Simulation summary

Compound; Symmetry; System; Functional; Remark; Result; experimental value
Mg2PdSn2; I41/amd; -; mBEEF; -; calculated bandgap energy 0.00 eV; -
tetragonal SnMg2SiAs4; I-4, No. 82; point defect Ca_Mg (site 2 of 2), 1 of 10 replaced; RS-DDH; -; "calculated maximum gap around the Fermi energy 1.667 eV; calculated energy gap between occupied and unoccupied states 1.667 eV"; -
hexagonal Ru3Cr; P63/mmc, No. 194; -; SevenNet-l3i5 (machine-learned potential); -; "Hill shear modulus 81.79 GPa; Young's modulus (Voigt–Reuss–Hill average) 221.7 GPa; c11 361.5 GPa; c12 203.8 GPa; c13 181.8 GPa; c33 443.7 GPa"; -
orthorhombic Al8Cu4La; Immm, No. 71; point defect Al_i^0, 26-atom supercell, referenced to the pure elements; SCAN+rVV10; doubtful: it includes the strain energy of another functional's geometry; formation enthalpy 2.46 eV; -
monoclinic AuO(110) surface; P21/c, No. 14; d_slab = 14.0 Å; LDA; -; vacuum work function 6.63 eV; -
NiC2N2S2; C2/m; -; BEEF-vdW; -; enthalpy of formation 0.13 eV per atom; formation enthalpy 22.8 kcal/mol, or 0.141 eV/atom (298 K)
rhombohedral MnHgO3; R-3, No. 148; point defect Va_Hg^0, 40 atoms/cell; HLE17; -; "total magnetic moment per cell 1.999 Bohr magnetons; largest local spin magnetic moment μ_spin 3.068 Bohr magnetons"; -
NaAlPb2O6; R3; neutral Al-on-Pb antisite (site 2 of 2), 40-atom cell; mBJ; -; "total magnetic moment per cell 1 Bohr magnetons; largest local spin magnetic moment μ_spin 0.327 Bohr magnetons"; -
rhombohedral Al5Ag2Ni; R3m, No. 160; -; EAM (force field); -; volume per atom 16.1 Å3/atom; -
orthorhombic Sr2ZnAsBi; Cmc21, No. 36; -; r2SCAN0; doubtful; calculated bandgap energy 1.49 eV; -
tetragonal Ni2NbZrGe4; P4mm, No. 99; point defect Va_Ge^0 (site 1 of 3), 32 atoms/cell; r2SCAN+rVV10; -; "D(E) averaged from about 0.4 eV below to about 0.4 eV above E_F 0.531 states/eV per atom; spin polarization near the Fermi level -8.79 %; total magnetic moment per cell 4.104 Bohr magnetons; largest local spin magnetic moment μ_spin 0.433 Bohr magnetons"; -
tetragonal Cu5AgNi; I4mm, No. 107; point defect Va_Ag^0, 35 atoms/cell; PBEsol; -; D(E) averaged from about 0.4 eV below to about 0.4 eV above E_F 0.589 states/eV per atom; -
L12 TiAl3; Pm-3m; Li substituting for Al, 1 in 24; r2SCAN; -; "unit cell dimension a 3.954 Å; average bond length at the dopant site (12 nearest neighbors) 2.786 Å; relative change in volume per atom -0.148 %"; -
trigonal CrLiRbO4; P31c, No. 159; point defect F_O (5-fold site), 1 of 24 replaced; SCAN+rVV10; -; "total magnetic moment per cell 1 Bohr magnetons; largest local spin magnetic moment μ_spin 0.933 Bohr magnetons"; -
orthorhombic GaV3C(110) surface; Cmcm, No. 63; d_slab = 8.5 Å; PBEsol; -; vacuum work function 3.73 eV; -
tetragonal Al4PAs3; I-42m, No. 121; -; LDA; -; "calculated maximum gap around the Fermi energy 1.299 eV; calculated energy gap between occupied and unoccupied states 1.299 eV"; -
monoclinic CdCa2I6; C2/m, No. 12; -; rVV10; without LO-TO splitting; highest Γ-point phonon frequency 203 1/cm; -
trigonal Mg6Ba6As5PH6; P31m, No. 157; -; PBEsol; -; electron band mass 0.29 m0; -
rhombohedral AlGaP2(11-20) surface; R-3m, No. 166; d_slab = 3.8 Å; r2SCAN+rVV10; -; specific surface energy 0.97 J m-2; -
Y6Ge2BiTe3; C2/m; neutral Bi-on-Te antisite (site 1 of 2), 36-atom cell, from the pure elements; BEEF-vdW; doubtful: it includes the strain energy of another functional's geometry; formation enthalpy 1.23 eV; -
stannite-type SnHgCu2Se4; -; point defect Rh_Cu, 1 of 8 replaced; r2SCAN; -; "unit cell dimension a 5.874 Å; unit-cell parameter c 11.52 Å; average bond length at the dopant site (4 nearest neighbors) 2.433 Å; relative change in volume per atom 0.641 %"; -
L21 AlFeCo2; -; point defect Au_Al, 1 of 8 replaced; MS-B86bl; -; "D(E) averaged from about 0.4 eV below to about 0.4 eV above E_F 0.357 states/eV per atom; spin polarization near the Fermi level 3.46 %; total magnetic moment per cell 42.98 Bohr magnetons; largest local spin magnetic moment μ_spin 2.871 Bohr magnetons"; -
Pt3Bi2Se2; I213; -; r2SCAN; -; unit cell dimension a 8.608 Å; a = 8.493 Å (powder X-ray diffraction)
TaMn2Si; Fm-3m; -; HISS; -; "D(E) averaged from about 0.4 eV below to about 0.4 eV above E_F 0.455 states/eV per atom; spin polarization near the Fermi level -99.97 %; largest local spin magnetic moment μ_spin 0.832 Bohr magnetons"; -
monoclinic LaBrI2; P21/m, No. 11; -; HSE06; -; "unit cell dimension a 8.328 Å; b 4.617 Å; unit-cell parameter c 8.586 Å; calculated density 5.292 g/cm3; average nearest-neighbor distance ⟨d_NN⟩ 3.197 Å; lattice parameter β (conventional cell) 116.0 degrees"; -
rhombohedral GaY8Te4S3; R-3m, No. 166; point defect Se_Te (site 1 of 2), 1 of 8 replaced; r2SCAN; -; "unit cell dimension a 8.215 Å; unit-cell parameter c 20.91 Å; average bond length at the dopant site (6 nearest neighbors) 3.013 Å; relative change in volume per atom -1.266 %"; -
CaYAgS3; P21/m; (100) surface, 7.3 Å film; PBEsol; -; specific surface energy 0.89 J m-2; -
trigonal NiPt2PdGe2; P3m1, No. 156; -; r2SCAN+SOC; -; D(E) averaged from about 0.4 eV below to about 0.4 eV above E_F 0.347 states/eV per atom; -
hexagonal AlTiLa3S7; P63, No. 173; point defect Br_S (site 3 of 3), 1 of 14 replaced; PBEsol; -; ΔE_sub 0.54 eV; -
PbPdO2; Imma; neutral Pd vacancy, 32-atom cell; r2SCAN; -; "mean radial displacement of the defect's first coordination shell (positive outward) 0.273 Å; displacement d_max of the most displaced host atom 0.299 Å"; -
monoclinic Co2Sc5; C2/c, No. 15; -; PBEsol; -; D(E) averaged from about 0.4 eV below to about 0.4 eV above E_F 1.121 states/eV per atom; -
orthorhombic Ni2Cu3CoMn2; Fmmm, No. 69; -; PET-OMat-S (machine-learned potential); -; "polycrystalline shear wave velocity 2.830 km s⁻¹; Θ_D (elastic) 414.0 K"; -